Calculated properties

Q: What does r²SCAN give for NiMn2S4 in #227?
A: The maximum on-site magnetic moment is 3.57 Bohr magnetons, the μ_0M_s is 0.59 T, the absolute DOS spin polarization at EF is 100 % and the energy advantage of parallel spin alignment over the best alternative arrangement is 67 meV per magnetic atom.

Task: estimate the r²SCAN result for Li2B12H12 in #202.
Answer: atomic volume 9.4 Å3/atom
In the lab, Li2B12H12 (Pa-3) shows a volume of 8.45 Å³/atom (293 K, diffraction).

Q: What does r2SCAN+rVV10 give for Ba2ZnAs2 in #72?
A: The atomic volume is 30.2 Å3/atom.
In experiments on it, the volume is 30.14 Å³/atom (200 K, diffraction).

Task: estimate the r²SCAN result for the (10-11) surface of Ti2GeC MAX phase in #194.
Answer: surface energy per unit area 2.09 J/m2

Q: What does r²SCAN give for Mg2MnFe3 in #166?
A: The maximum on-site magnetic moment is 3.25 Bohr magnetons, the μ_0M_s is 0.00 T, the absolute DOS spin polarization at EF is 0.00 % and the energy advantage of parallel spin alignment over the best alternative arrangement is -16 meV per magnetic atom.

Task: estimate the r²SCAN result for Th3P4-type La3Se4.
Answer: mass density 6.45 g/cm^3, formation energy with respect to competing phases 18 meV atom⁻¹, cohesive energy per atom 5.44 eV/atom and electronic DOS g(EF) 0.97 per eV per atom

Q: What does DD-r2SCANH with spin-orbit coupling give for Sr2GaSbO6 in I4/m?
A: The DD-r²SCANH Eg(min. direct) − Eg(fundamental) is 0.00 eV.

Q: What does r²SCAN give for the (116) surface of ScPd2Si2 in #139?
A: The E_vac − EF is 4.35 eV.

Q: What does GGA-PBEsol give for barium pernitride (BaN2) in #15?
A: The ΔHf is -0.67 eV/atom.
In experiments on it, the formation enthalpy is -172 kJ/mol.

Task: estimate the HSE result for Ba2CuTeO6 in #139.
Answer: maximum on-site magnetic moment 0.77 Bohr magnetons, μ_0M_s 0.00 T and energy advantage of parallel spin alignment over the best alternative arrangement -19 meV per magnetic atom

Q: What does the RPA on formation and cohesion (on r2SCAN's orbitals) give for Mg2Pt3O8 in R-3m?
A: The E_coh (RPA) is 4.31 eV/atom and the RPA energy of formation ΔEf is -1.302 eV/atom.

Q: What does r²SCAN give for Li3MnNb4O12 in P1?
A: The mass density is 4.88 g/cm^3, the formation energy with respect to competing phases is 35 meV atom⁻¹, the cohesive energy per atom is 6.08 eV/atom and the electronic DOS g(EF) is 0.21 per eV per atom.

Task: estimate the r²SCAN result for Sc3PtAl3Si2 in #189.
Answer: ΔHf -0.93 eV/atom

Task: estimate the r2SCAN+U result for nickel selenate (NiSeO4) in #63.
Answer: mass density 4.77 g/cm^3 and formation energy with respect to competing phases -79 meV atom⁻¹
Experimentally, NiSeO4 (Cmcm) has a density of 4.808 g/cm³ (NiSO4 type, 298 K, X-ray density, X-ray powder diffraction).

Task: estimate the r²SCAN result for Ta2Ni3Ga in P63/mmc.
Answer: atomic volume 13.2 Å3/atom

Task: estimate the r²SCAN result for TaMnGe in #189 (remark: the magnetic order is undecided).
Answer: total magnetic moment per atom 0.27 Bohr magnetons per atom

Task: estimate the r²SCAN result for LiCu3Si in #63.
Answer: total magnetic moment per atom 0.00 Bohr magnetons per atom

Q: What does r²SCAN give for SrMnN2 in #14?
A: The ΔHf is -0.81 eV/atom.

Q: What does HSE give for RbYO2 in #166?
A: The calculated band gap is 5.16 eV.

Task: estimate the PBEsol+DMFT at 600 K with a fixed double counting result for MnFe3Al4 in #123.
Answer: share of the density of states projected onto magnetic ions at the poorer gap edge in dynamical mean-field theory (0 if there is no gap or a wide band sets it) 0.00 %

Q: What does r²SCAN give for TmNiAl2 in #63?
A: The atomic volume is 17.0 Å3/atom.

Task: estimate the HSE result for AlNb3O9 in #188.
Answer: calculated smallest direct band-gap energy Eg,dir 5.53 eV and calculated electronic band gap Eg with SOC included 5.35 eV

Q: What does r²SCAN give for the (112) surface of ordered BeSn0.5Ge0.5P2 in #82 (remark: may be polar)?
A: The surface energy per unit area is 1.12 J/m2.

Q: What does PBEsol+DMFT at 600 K, paramagnetic give for SrCu2O3 in Cmmm?
A: The largest unscreened (instantaneous) local moment along one axis within DMFT is 0.92 Bohr magnetons and the largest long-lived local moment along one axis in paramagnetic DMFT is 0.79 Bohr magnetons.